beta-Ge3N4, ε_[1-100] = -0.75%, uniaxial / HSE06@PBE / calculated smallest direct gap 3.668 eV
TiRu3Al2 [P-3m1] / PET-OMat-S (machine-learned potential) / shear modulus (Hill average) 91.20 GPa / Young's modulus (Hill average) 237.3 GPa / elastic constant C11 321.2 GPa / elastic constant C12 137.3 GPa / elastic constant C13 135.4 GPa / elastic constant C33 328.4 GPa
TeSe [P4/mmm], -0.75% uniaxial strain along [110] / LAK / volume 29 Å³/atom
Ni3MgO4 [Pm-3n] / rigid-ion Morse (force field) / elastic constant C11 368.4 GPa / elastic constant C12 28.79 GPa / elastic constant C44 -30.41 GPa
FeCo2Ni [P4/mmm] / DFT-LDA / mean Fermi velocity 2.518 10⁵ m/s / shear modulus (Hill average) 116.1 GPa / Young's modulus (Hill average) 298.1 GPa / elastic constant C11 320.5 GPa / elastic constant C13 188.0 GPa / elastic constant C33 294.2 GPa
Cd2BeSeTe2 [P3m1] / DFT (PBE) / elastic constant C13 28.64 GPa / elastic constant C33 90.09 GPa / elastic constant C44 14.98 GPa / Poisson's ratio (Hill average) 0.320 / longitudinal speed of sound in a polycrystal 3.529 km/s / transverse speed of sound in a polycrystal 1.815 km/s
MgFeO2 [Pmmm], +1% equibiaxial strain in (001) / DFT (PBEsol) / net magnetic moment 0.0 μB/atom
Cu3Ge [P-6m2], +1.5% (0001) biaxial strain, out-of-plane dimension fixed / PET-OMat-S (machine-learned potential) / energy relative to the unstrained cell 4.441 meV/atom / mean in-plane stress, positive in tension 3.467 GPa
Be2Zn3S3Se2 [R3m] / WC / calculated smallest direct gap 2.156 eV
Al2PAs [P-4m2], +1% uniaxial strain along [110] / DFT (PBEsol) (remark: without LO-TO splitting) / highest zone-center phonon frequency 434 cm-1
ZrBr4 [P2/c], +3% equibiaxial strain in (001) / rev-vdW-DF2 / volume 34 Å³/atom
CrOCl, two-dimensional structure / DFT (PBEsol) / electron affinity 4.9 eV
VPt2Se6 [C2/m] / HSE06 hybrid DFT / calculated band gap 0.0 eV
As4P3Cl3 [Pc], +0.75% equibiaxial strain in (001) / PET-OMAD-S+D3(BJ) (machine-learned potential) / volume 22 Å³/atom
Co3Ag3Sn2 [Pmm2], -2% equibiaxial strain in (100) / DFT (PBE) / density of states within about 0.2 eV of the Fermi level 1.055 states/eV per atom / spin polarisation near the Fermi level -61.39 % / energy relative to the unstrained cell 4.326 meV/atom / mean in-plane stress, positive in tension -2.164 GPa
Ta2MoGeSi5 [Cm] / PET-OMat-S (machine-learned potential) / lowest optical phonon at the zone centre (negative if imaginary) 113.3 cm⁻¹
In2GaAlO6 [P-6m2] / GW (G₀W₀@PBEsol) / calculated smallest direct gap 4.105 eV
Al2AsSb [P-4m2], +3% equibiaxial strain in (001) / DFT (PBEsol) / lattice constant a 4.311 Å / lattice constant c 5.733 Å / density 3.906 g/cm³ / mean distance to the nearest neighbour 2.560 Å / shortest distance from Sb to its first shell of neighbours 2.650 Å / longest distance from Sb to its first shell of neighbours 2.650 Å
FeNi5 [P-3m1] / SevenNet-l3i5 (machine-learned potential) / volume 11 Å³/atom
Y2ZnSe4 [Fd-3m] / r2SCAN meta-GGA / calculated smallest direct gap 0.620 eV
Si2As2O [Cmc21], at the lattice parameters of Si2P2O / r2SCAN meta-GGA / calculated smallest direct gap 1.123 eV
Li2InScO4 [P-3m1] / DFT (PBEsol) / volume 13 Å³/atom
Ag6Cu6Sn3Sb [Pmm2], -4.5% equibiaxial strain in (001) / DFT (PBEsol) / mean in-plane stress, positive in tension -5.101 GPa
InGa2SbBi2 [P3m1], -0.75% biaxial strain in the (0001) plane / r2SCAN meta-GGA / lattice constant a 4.510 Å / lattice constant c 11.16 Å / density 6.706 g/cm³ / mean distance to the nearest neighbour 2.728 Å / shortest distance from Bi to its first shell of neighbours 2.747 Å / longest distance from Bi to its first shell of neighbours 2.918 Å
hcp Rh / DFT-LDA / volume 13 Å³/atom; vs measured: Rh (Fm-3m): volume 13.75 Å³/atom (diffraction)
FeRuP [Amm2] / MACE-MPA-0 (machine-learned potential) / shear modulus (Hill average) 64.36 GPa / Young's modulus (Hill average) 176.2 GPa
AuGaSeTe [P3m1], at 2 GPa / PET-OMat-S (machine-learned potential) / volume 28 Å³/atom
M'-type GdTaO4, +3% (001) biaxial strain, out-of-plane dimension fixed / DFT (PBEsol) / mean distance to the nearest neighbour 2.003 Å / shortest distance from O to its first shell of neighbours 1.893 Å / longest distance from O to its first shell of neighbours 2.015 Å
GeSi5N8 [Pm], +3% uniaxial strain along [010] / PET-MAD-S 1.6 (machine-learned potential) (remark: without LO-TO splitting) / highest zone-center phonon frequency 1018 cm-1
Sn3GeTe4 [R3m], -1.2% biaxial strain in the (10-10) plane / DFT (PBEsol) / lattice constant c 10.70 Å / density 6.588 g/cm³ / mean distance to the nearest neighbour 2.959 Å / shortest distance from Te to its first shell of neighbours 2.859 Å / longest distance from Te to its first shell of neighbours 3.353 Å / strain normal to the (10-10) plane 1.117 %
Sb2SeTe2, two-dimensional structure / r2SCAN meta-GGA (remark: doubtful) / electron affinity 4.1 eV
Eu2SeTe [R-3m], +0.8% equibiaxial strain in (0001) / SevenNet-l3i5 (machine-learned potential) / energy relative to the unstrained cell 0.676 meV/atom / mean in-plane stress, positive in tension 0.413 GPa